Calculated properties

PBEsol gives Ca2ScTaO6 (space group R-3) a mean electron effective mass of 0.80 m_e. When unstrained SnO2 (rutile, P42/mnm) is measured, the band gap is 3.7 eV (0 K). r2SCAN predicts that rutile SnO2 (space group P42/mnm) (+2.4% uniaxial strain along [100]) has a calculated smallest direct gap of 1.734 eV. PBEsol gives CdMg₆S₇ (space group No. 160) (remark: without LO-TO splitting) a highest zone-center phonon frequency of 410 cm-1. r2SCAN predicts that SrZn₂TeO₆ (space group No. 148) has a formation energy of -1.83 eV/atom. vdW-DF predicts that rock-salt YN (space group Fm-3m) (+1% biaxial strain in the (001) plane) has an energy relative to the unstrained cell of 2.949 meV/atom and a mean in-plane stress, positive in tension of 3.082 GPa. MACE-MPA-0 (machine-learned potential) predicts that Sc₂HfAg (space group No. 123) has a lowest optical phonon at the zone centre (negative if imaginary) of 83.33 cm⁻¹. HSEsol+SOC gives LaTaNi2Ge2 (space group P-3m1) a volume of 17.2 Å³/atom. PBEsol gives AuLi₃ (space group No. 221) a formation energy of -0.34 eV/atom. r2SCAN predicts that ZrTiNiSi₃ (space group No. 38) has a density of states within about 0.2 eV of the Fermi level of 0.726 states/eV per atom. In the lab, unstrained TaNO (P21/c) shows a smallest direct gap of 2.67 eV (powder, optical). r2SCAN gives beta-TaNO (+2% biaxial strain parallel to (001), zero out-of-plane strain) a calculated smallest direct gap of 2.515 eV. LDA predicts that rhombohedral NaN₃ has a calculated band gap of 3.61 eV. PBEsol gives LiMgAlO₃ (space group No. 44) a lowest optical phonon at the zone centre (negative if imaginary) of 287.5 cm⁻¹, a mean lattice thermal conductivity at 300 K of 22.30 W/(m K) and a mean lattice thermal conductivity at 300 K with a single isotope of each element of 22.77 W/(m K).